First-principles data

formula  space group  case  theory  cell volume per atom [Å³/atom]  observed
alpha-MnTe  P63/mmc  -0.5% uniaxial strain along [1-100]  PBE  23.1  unstrained MnTe (P63/mmc): volume 25.25 Å³/atom (diffraction)
orthorhombic ordered Hf₀.₅Ti₀.₅Si₂  Amm2  (001) in-plane biaxial strain of -1.5%  PW91  15.3  -